BaTb2PdO5 (P4/mbm): calculated and measured properties

### Lattice constant c
| source | value | notes |
|---|---|---|
| GGA-PBEsol | 5.837 Å | calculated |
| measured | 5.856 Å | diffraction |

### Lattice constant a
| source | value | notes |
|---|---|---|
| GGA-PBEsol | 6.505 Å | calculated |
| measured | 6.575 Å | diffraction |

### Volume
| source | value | notes |
|---|---|---|
| GGA-PBEsol | 13.72 Å³/atom | calculated |
| r²SCAN | 13.96 Å³/atom | calculated |
| SevenNet-l3i5 (machine-learned potential) | 14.41 Å³/atom | calculated |
| measured | 14.06 Å³/atom | diffraction |